Within DFT-LDA, 2H-VTe2 is found to have an atomic volume of 24 A^3/atom. When VTe2 (C2/m) is measured, the volume is 24.47 Å³/atom (diffraction).

Within r2SCAN meta-GGA, rhombohedral NaCoF6 [R-3] (lattice parameters set to NaIrF6 values) is found to have a softest optical mode frequency at q = 0 (negative if unstable) of 45.75 cm^-1.

Within r²SCAN+rVV10, rhombohedral Ta2Co3Cu [R-3m] ([0001], [1-100] shear strain component = +2.25%) is found to have a density of states within about 0.2 eV of the Fermi energy of 0.889 states/eV per atom, a strain energy Es of 2.180 meV/atom and a shear stress of 2.506 GPa.

rhombohedral CuGePS [R3m] ([1-100], [11-20] shear strain component = +1.12%) was studied in r2SCAN meta-GGA (remark: without LO-TO splitting), where its ω_max(Γ) equals 408 cm^-1.

Within MS-PBEl, hexagonal CoTe [P6_3/mmc] is found to have a density of states within about 0.2 eV of the Fermi energy of 0.708 states/eV per atom and a mean magnitude of the group velocity on the Fermi surface of 3.725 10⁵ m/s.

rhombohedral ZnSiN2 [R3m] (at a pressure of 5 GPa) was studied in DSH, where its computed bandgap energy equals 2.4 eV.

Within r2SCAN meta-GGA, orthorhombic MgAg2SiS4 [Pmn2_1] is found to have a reciprocal of the direction-averaged inverse hole effective mass of 1.041 mₑ, a Voigt–Reuss–Hill shear modulus of 17.04 GPa, a Hill Young's modulus EH of 46.72 GPa, a maximum phonon frequency at Γ (simulation cell) of 528.3 cm^-1, a ν (Hill average) of 0.370 and an aggregate compressional wave velocity VP of 4.668 km/s.

rhombohedral EuSnSeTe [R-3m] was studied in r2SCAN meta-GGA, where its elastic tensor component C13 equals 34.11 GPa, its elastic tensor component C33 equals 66.11 GPa, its elastic tensor component C44 equals 38.73 GPa, its maximum atom-resolved spin moment equals 6.899 Bohr magnetons, its ν (Hill average) equals 0.262 and its aggregate compressional wave velocity VP equals 3.506 km/s.